Computed values

TiCo in Pm-3m, on the lattice of CoFe
functional: PBE
net magnetization: 0.22 μB per atom

CoCa3K3Sb4 in P63mc
functional: PBE
net magnetization: 0.00 μB per atom

ordered Mn2Ga0.5Al0.5B2 in Cmmm, +2% biaxial strain in the (010) plane
functional: PBEsol
net magnetization: 0.15 μB per atom

FeRuO2F2 in C2/c
functional: PBE+U
net magnetization: 0.00 μB per atom

NiPdCoFe in Pmmm
functional: BLYP
net magnetization: 1.38 μB per atom
measured: NiPdCoFe (alloy, Fm-3m): saturation moment per atom 1.453 μB (50 K, isothermal magnetization)

SnNi2Mo in Fm-3m, +0.5% biaxial strain in the (001) plane
functional: PBEsol
net magnetization: 0.26 μB per atom

MnSe in P63/mmc, at 8 GPa
functional: revPBE
remark: not the ground state
net magnetization: 2.03 μB per atom

MnNbC in Pnc2
functional: PBEsol
net magnetization: 0.46 μB per atom

MnLi2OF3 in C2/m
functional: r²SCAN
net magnetization: 0.57 μB per atom

V6CoCu in P-6m2
functional: PBE
net magnetization: 0.11 μB per atom

Ti3CrRbO8 in Cm
functional: PBE+U
net magnetization: 0.23 μB per atom

LuVO3 in Pm-3m, on the lattice of PrVO3
functional: HSE06
remark: doubtful
net magnetization: 0.40 μB per atom

CoPd in P-3m1
functional: PBE
net magnetization: 1.05 μB per atom
measured: CoPd (alloy, Fm-3m): saturation moment per atom 1.165 μB (magnetic induction)

Ni7Cu in Fm-3m
functional: PBE
net magnetization: 0.50 μB per atom

CrNb3O8 in Immm
functional: LDA
net magnetization: 0.22 μB per atom

IrSr2O4 in I4/mmm, on the lattice of Sr2HfO4
functional: PBE
net magnetization: 0.12 μB per atom
measured: unstrained IrSr2O4 (I41/acd): saturation moment per atom 0.02 μB (weak ferromagnetic moment from spin canting, approximate)

Fe2Co2N in P4/mmm, at 7.5 GPa
functional: optB88-vdW
net magnetization: 1.45 μB per atom

Cr3GeO8 in Pmmm, on the lattice of Cr3SiO8
functional: MS2
net magnetization: 0.50 μB per atom

hcp Ni
functional: LDA
net magnetization: 0.59 μB per atom
measured: Ni (Fm-3m): saturation moment per atom 0.6 μB (bulk)

CrTiN2 in P4/mmm
functional: LDA (VWN)
net magnetization: 0.60 μB per atom

FeLaO3 in Pm-3m
functional: HSE06
net magnetization: 1.00 μB per atom
measured: FeLaO3 (orthorhombic perovskite, Pnma): saturation moment per atom 0.0088 μB (single crystal, in a saturating field, weak ferromagnetic moment of canted antiferromagnet)

AlMn3Hf2 in P63/mmc
functional: PBE
net magnetization: 0.00 μB per atom

Mn2Te3 in R-3c, -1.6% biaxial strain in the (0001) plane
functional: PBEsol
net magnetization: 0.00 μB per atom

Co in Im-3m
functional: LDA
net magnetization: 1.65 μB per atom
measured: saturation moment per atom 1.41 μB (bcc)